Calculated properties

CsCl-type RbI / r2SCAN meta-GGA / mean atomic volume 43 Å3/atom [observed: RbI (Fm-3m): volume 49.47 Å³/atom (diffraction)]
double perovskite Ba2NiMoO6 [Fm-3m] / HSE06 hybrid DFT / mean atomic volume 13 Å3/atom [observed: volume 13.03 Å³/atom (diffraction)]
Cr1 Si1 Zr1 [Pnma, orthorhombic] / r2SCAN meta-GGA / mean atomic volume 16 Å3/atom
B2 Os1 W1 [Pmc2$_{1}$, orthorhombic] / r2SCAN meta-GGA / mean atomic volume 10 Å3/atom